Calculated properties

| Crystal | Symmetry | System | Functional | Remark | Atomic volume [Å^3/atom] | observed |
|---|---|---|---|---|---|---|
| TiMo2Si2C5 | P3m1 | - | r2SCAN | - | 11.9 | - |
| MnGaGe | P4/nmm | +3.6% biaxial strain in the (001) plane | CHGNet 0.3.0 (machine-learned potential) | doubtful: it relaxed to a cell whose proportions differ from the given one's by over 8% | 16.3 | - |
| MgIr2Ga2 | P4/mbm | - | LDA | - | 14.7 | - |
| Sc5Sb | Cmmm | - | PBEsol | - | 22.4 | - |
| AlHg7 | Fm-3m | - | PET-OMAD-S (machine-learned potential) | - | 22.3 | - |
| Ge4Sb2S7 | R-3m | uniaxially strained by -1% along [1-100] | rev-vdW-DF2 | - | 21.5 | - |
| Y2AsSb | P3m1 | - | r2SCAN | - | 27.7 | - |
| ZrTe | I41md | - | CAM-B3LYP | - | 23.9 | ZrTe (P-6m2): volume = 23.63 Å³/atom (diffraction) |
| SrP6 | Fddd | at 2 GPa | r2SCAN | - | 20.0 | - |
| Ge2H4O2SSe | Pc | at 1 GPa | r²SCAN+D3(BJ) | - | 13.6 | - |
| TaSn2MnO8 | Immm | - | PBEsol | - | 11.6 | - |
| AlCa2NS2 | Cmc2_1 | - | PET-MAD-S 1.6 (machine-learned potential) | - | 21.2 | - |
| α-FeBiO3 | - | - | MACE-MPA-0 (machine-learned potential) | - | 13.1 | volume = 12.40 Å³/atom (10 K, diffraction) |
| Zn4MgS3Se2 | Imm2 | - | r2SCAN | - | 21.4 | - |
| Na2CsAs | Fm-3m | - | r2SCAN | - | 28.7 | - |
| W2Cr3 | C2/m | - | BEEF-vdW | - | 13.6 | - |
| SrBaO2 | P4/mmm | - | r²SCAN+rVV10 | - | 19.1 | - |
| WTiZr2Si4 | Pm | under biaxial strain of +0.75% in the (001) plane | r2SCAN | - | 16.1 | - |
| La4RhLi2In | R-3m | - | MACE-MPA-0 (machine-learned potential) | - | 27.2 | - |
| Al6CuPtCo | P4mm | - | r2SCAN | - | 16.0 | - |
| AlCu6Ti5 | Immm | - | HSE12 | - | 14.3 | - |
| Ti3Y5N8 | R-3m | uniaxially strained by +0.8% along [1-100] | HSE06 | - | 12.3 | - |
| Sn3CuO4 | P4mm | - | r²SCAN+rVV10 | - | 16.2 | - |
| RbCsF4 | P4/mmm | - | PET-MAD-S 1.6 (machine-learned potential) | - | 20.6 | - |
| Ca6Mg2N | Fm-3m | - | BEEF-vdW | - | 30.9 | - |
| Na3LiAl4C4 | P-6m2 | - | SCAN+rVV10 | - | 14.6 | - |
| Cu2Mg2Ba3As4 | P-3m1 | - | r2SCAN | - | 25.9 | - |
| Ru4Cs2As3P | Amm2 | - | HSE06 | - | 24.3 | - |
| L12 TiPd3 | Pm-3m | +2.4% biaxial strain in the (111) plane | mBEEF | - | 15.0 | unstrained TiPd3 (Pm-3m): volume = 13.94 Å³/atom (diffraction) |
| CuLi4Br5 | R3m | - | PET-MAD-S 1.6 (machine-learned potential) | - | 24.2 | - |
| PtNiAl2 | P4/mmm | - | LDA | - | 12.7 | - |
| Al3Rh2W | P4/mmm | - | PBEsol | - | 13.8 | - |